We ran LDA on KIrS2 in R3m (+3% uniaxial strain along [0001]) and found that its volume is 19.4 Å³ per atom.
When In2Au3Sb5 in R3m is calculated with PBEsol, the volume is 30.7 Å³ per atom.
We ran HSE06 on InGa<sub>2</sub>N<sub>2</sub>As in P3m1 (+3.6% biaxial strain in the (10-10) plane) and found that its volume is 16.9 Å³ per atom.
Measurements on unstrained Bi2Te3 (R-3m) find a volume of 33.87 Å³/atom (diffraction). We ran HSE06+D3(BJ) on rhombohedral Bi2Te3 in R-3m (-1.5% uniaxial strain along [11-20]) and found that its volume is 32.2 Å³ per atom.